Simulation summary

## LiAlO2 (Pna21), on the lattice of LiGaO2
r²SCAN results
computed direct band gap: 5.609 eV

## ordered Ge$_{2.5}$Si$_{0.5}$N$_{4}$ (I$\bar{4}$), +3% biaxial strain in the (001) plane, other dimensions held
HSE06@PBE results
computed direct band gap: 2.728 eV

## AgLi7O4 (R-3m)
PBE0@PBE results
computed direct band gap: 4.837 eV

## HfSn$_{2}$GeSi$_{2}$N$_{8}$ (Cm)
HSE06@PBE results
computed direct band gap: 2.201 eV

## Sn$_{2}$Ge$_{2}$SeTe$_{3}$ (Pm), -2.25% uniaxial strain along [100]
LDA results
remark: doubtful: the gap is so narrow that the bands may be crossed or inverted
computed direct band gap: 0.325 eV

## TiZr$_{2}$HfO$_{8}$ (C222), +3.6% biaxial strain in the (001) plane
PBEsol results
computed direct band gap: 3.048 eV

## Zr$_{2}$SnBaO$_{6}$ (Pmm2), -3.6% biaxial strain in the (010) plane, other dimensions held
HSE06@PBE results
computed direct band gap: 4.185 eV

## GaAlAsP (Pmm2)
PBE+D3(BJ) results
computed direct band gap: 1.498 eV

## ZnSnCd$_{2}$O$_{4}$ (Pmm2), -1.5% uniaxial strain along [001], other dimensions held
HSE06@PBE results
computed direct band gap: 2.331 eV

## ordered Mo$_{0.5}$W$_{0.5}$Te$_{2}$ (P$\bar{3}$m1)
revPBE results
computed direct band gap: 0.876 eV

## InAl2As2Sb (Imm2), +0.8% uniaxial strain along [010]
LDA results
computed direct band gap: 0.644 eV

## SbSeS (C2/m)
LAK results
computed direct band gap: 1.352 eV

## HfCe$_{3}$O$_{8}$ (P4/mmm)
HSE06 results
computed direct band gap: 3.652 eV

## beta-gallium mononitride
GW (G0W0@PBE) results
computed direct band gap: 2.729 eV
experiment: band gap = 3.3 eV (zincblende, 0 K)

## Ge3Si3N8 (P-6), +2% biaxial strain in the (0001) plane
GLLB-SC results
computed direct band gap: 4.508 eV

## GaSc$_{5}$N$_{6}$ (P2/m)
HSE03 results
computed direct band gap: 1.108 eV

## cubic BaSnO3 (Pm-3m), -1.5% uniaxial strain along [001], other dimensions held
GLLB-SC results
computed direct band gap: 2.904 eV
experiment: unstrained BaSnO3 (cubic perovskite, Pm-3m): smallest direct gap = 3.57 eV (single crystal, 300 K, STEM-EELS)

## Lu$_{2}$Y$_{2}$La$_{2}$O$_{9}$ (P3m1), +2.4% uniaxial strain along [0001]
PBEsol results
computed direct band gap: 3.675 eV

## GeSi$_{2}$ (P$\bar{3}$m1), -2% biaxial strain in the (0001) plane
PBEsol results
computed direct band gap: 1.433 eV

## Ga$_{2}$BiLaO$_{6}$ (P$\bar{3}$m1)
PBEsol0 results
computed direct band gap: 4.540 eV

## ordered ZnSe$_{0.5}$S$_{0.5}$ (P$\bar{4}$m2), -1% biaxial strain in the (001) plane
GW (G0W0@PBE) results
computed direct band gap: 2.687 eV

## GeSi2O6 (C222), at 9 GPa
HSE06 results
computed direct band gap: 6.787 eV

## GeSiN2 (R3m), -2% biaxial strain in the (0001) plane
PBE+D3(BJ) results
computed direct band gap: 2.168 eV

## TaY$_{3}$O$_{7}$ (Cmcm)
SCAN results
computed direct band gap: 4.016 eV

## Al$_{3}$As$_{2}$Sb (I$\bar{4}$m2)
PBE results
computed direct band gap: 1.091 eV

## TaZrLaO$_{6}$ (P312)
PBEsol results
computed direct band gap: 4.182 eV

## CaFCl (P6$_{3}$/mmc), -0.75% uniaxial strain along [1-100]
r²SCAN results
computed direct band gap: 6.212 eV

## ordered Ge$_{0.75}$Si$_{0.25}$O$_{2}$ (R$\bar{3}$), +2.4% biaxial strain in the (0001) plane
PBE+D3 results
computed direct band gap: 1.197 eV

## 4H-carborundum, started as P63mc (form 1)
HSE03 results
computed direct band gap: 4.189 eV
experiment: SiC (cubic, F-43m): smallest direct gap = 6.0 eV (300 K)

## β-disodium disulfide, +0.5% uniaxial strain along [0001]
GW (G0W0@PBE) results
computed direct band gap: 2.852 eV

## ordered Mg$_{0.75}$Zn$_{0.25}$O (Pm$\bar{3}$m), +0.5% uniaxial strain along [110]
GW (G0W0@PBE) results
computed direct band gap: 5.103 eV

## SnSb$_{2}$O$_{6}$ (R3)
HSE06@PBE results
computed direct band gap: 3.102 eV